First-principles data

In₆TiZrSc₄ (I4/mmm) by HISS → V/N 21.8 Å3/atom
AlV₆Ge (Pm-3) by r²SCAN+rVV10 → V/N 13.4 Å3/atom
MnAgO₂ (C2/m), biaxially strained by +2% in the (100) plane by LDA (remark: not the ground state) → electronic density of states near the Fermi level (within about 0.2 eV) 0.275 states/eV per atom, avg. Fermi velocity vF 2.070 10⁵ m/s, spin polarization ratio near the Fermi energy 14.97 %, largest local magnetic moment (spin contribution) 3.551 Bohr magnetons
Ta2O5 (Cmmm), +1.6% biaxial strain in the (010) plane by DD-RSH-CAM → calculated minimum direct band gap 4.847 eV [experimental value: unstrained Ta2O5 (Amm2): band gap = 4.0 eV (powder, diffuse reflectance)]